Calculated properties

GLLB-SC predicts that rock-salt BaS (Fm-3m, No. 225) ((111) in-plane biaxial strain of +1.5%) has a directionally averaged hole effective mass (harmonic mean) of 0.728 m_0. DFT-r2SCAN gives hcp Hf an atomic volume of 22.3 A^3/atom. When Hf (P63/mmc) is measured, the volume is 22.35 Å³/atom (diffraction).